Computed values

At the r2SCAN meta-GGA level, NbVRuC (niobium vanadium ruthenium carbide) (P-6m2) shows a formation energy of -0.40 eV per atom.

At the r2SCAN meta-GGA level, ZrTiW2N4 (I-4m2) shows a formation energy of -0.87 eV per atom.

Experimentally, CaSi (Cmcm) has a formation enthalpy of -99.2 kJ/mol (give or take 0.023, at 298 K, from vapour pressures by Knudsen effusion). According to PET-OMAD-S (machine-learned potential), CrB-type CaSi (Cmcm) has a formation energy of -0.59 eV per atom.

At the DFT (PBEsol) level, intermetallic ZrCd2Al (Fm-3m) shows a formation energy of 0.10 eV per atom.

According to PET-OMat-S (machine-learned potential), Ti2HfCN2 (P3m1) has a formation energy of -1.50 eV per atom.

At the DFT (PBEsol) level, intermetallic Au4BiPb (F-43m) shows a formation energy of -0.07 eV per atom.

At the TPSS level, half-Heusler MgAuSn shows a formation energy of -0.41 eV per atom.

According to SevenNet-0 (machine-learned potential), HfZrCN (P4/mmm) has a formation energy of -1.39 eV per atom.

At the DFT (PBE) level, GaAl2P2As (I-4m2) shows a formation energy of -0.50 eV per atom.

According to PET-OMat-S (machine-learned potential), NbAlC2 (niobium aluminum carbide) (P3m1) has a formation energy of 0.02 eV per atom.

At the DFT (PBE) level, intermetallic W3Ni (Pm-3m) shows a formation energy of 0.18 eV per atom.

According to DFT-LDA, MgCuO2 (magnesium copper oxide) (R3m) has a formation energy of -1.80 eV per atom.

At the DFT (PBEsol) level, intermetallic NiCuAl (P3m1) shows a formation energy of -0.14 eV per atom.

According to DFT (PBEsol), Ba2MoWO8 (barium molybdenum tungsten oxide) (I-4) has a formation energy of -2.67 eV per atom.

At the DFT-LDA level, In4P3As (R3m) shows a formation energy of -0.21 eV per atom.

According to PET-MAD-S 1.6 (machine-learned potential), HfMoC (hafnium molybdenum carbide) (P3m1) has a formation energy of -0.53 eV per atom.

According to r2SCAN meta-GGA, LaRhSi3 (I4mm) has a formation energy of -0.87 eV per atom.

At the DFT (PBEsol) level, AlBPSb (P3m1) shows a formation energy of -0.05 eV per atom.

At the DFT (PBEsol) level, intermetallic IrCuIn2 (P4/mmm) shows a formation energy of 0.04 eV per atom.

According to PET-OMat-S (machine-learned potential), YB6 (Pm-3m) has a formation energy of -0.40 eV per atom.

According to DFT-LDA, MoZr2C2N (P3m1) has a formation energy of -0.93 eV per atom.

At the DFT (PBE) level, HfZrTi2N2 (hafnium zirconium titanium nitride) (Amm2) (remark: doubtful: it includes the strain energy of another functional's geometry) shows a formation energy of -1.40 eV per atom.

At the MS2 level, Cd4SeS3 (P-43m) (remark: doubtful: it includes the strain energy of another functional's geometry) shows a formation energy of -0.60 eV per atom.

According to PET-OMAD-S (machine-learned potential), Mg3TiB8 (magnesium titanium boride) (P6/mmm) has a formation energy of -0.34 eV per atom.

At the DFT (PBEsol) level, Ga3BAs4 (P-43m) shows a formation energy of -0.13 eV per atom.

At the DFT (PBEsol) level, TaW2CN2 (P-6m2) shows a formation energy of -0.68 eV per atom.

According to DFT (PBEsol), BaGaGeH (P3m1) has a formation energy of -0.56 eV per atom.

At the PET-OMAD-S (machine-learned potential) level, TiSiC (I-4m2) shows a formation energy of -0.08 eV per atom.

According to WC, WMoGe4 (tungsten molybdenum germanide) (P4/mmm) has a formation energy of -0.13 eV per atom.

According to WC, KTiS2 (potassium titanium sulfide) (P-3m1) has a formation energy of -1.57 eV per atom.

According to DFT (PBEsol), Li2AuGe (lithium gold germanide) (F-43m) has a formation energy of -0.51 eV per atom.

According to DFT (PBE), ScYGaN3 (P3m1) (remark: doubtful: it includes the strain energy of another functional's geometry) has a formation energy of -1.13 eV per atom.